rhombohedral ordered Al1.5In0.5O3 in R3
functional: DFT-PBE
formation enthalpy: -2.60 eV per atom

tetragonal BaCuGaP2 in I-4m2, -1% uniaxial strain along [100]
functional: DFT-PBEsol
remark: doubtful
avg. transverse strain ε_T: 0.277 %

orthorhombic ordered MoSi1.5Ge0.5 in Amm2
functional: AM05
formation enthalpy: -0.54 eV per atom

hexagonal CuIn in P-6m2
functional: LAK
cell volume per atom: 18.8 A^3/atom

orthorhombic CdVO3 in Pnma
functional: DFT (r2SCAN)
maximum local spin moment: 1.020 Bohr magnetons

Cd5SSe3Te in Imm2
functional: PET-OMat-S (machine-learned potential)
remark: without LO-TO splitting
top zone-centre optical mode: 240 cm-1

Mn3Ni3Sn2 in Amm2, +2.4% biaxial strain in the (001) plane
functional: DFT-PBEsol
cell length a: 4.302 Å
b-axis lattice constant: 5.465 Å
length of lattice vector c: 9.126 Å
ρ: 8.953 g/cc
nearest-neighbor distance averaged over all atoms: 2.518 Å
shortest center-to-vertex distance in the Ni coordination polyhedron: 2.477 Å

tetragonal tantalum disilicide in I4/mmm
functional: DFT (LDA)
cell volume per atom: 14.2 A^3/atom
lab value: TaSi2 (P6422): volume 14.47 Å³/atom (diffraction)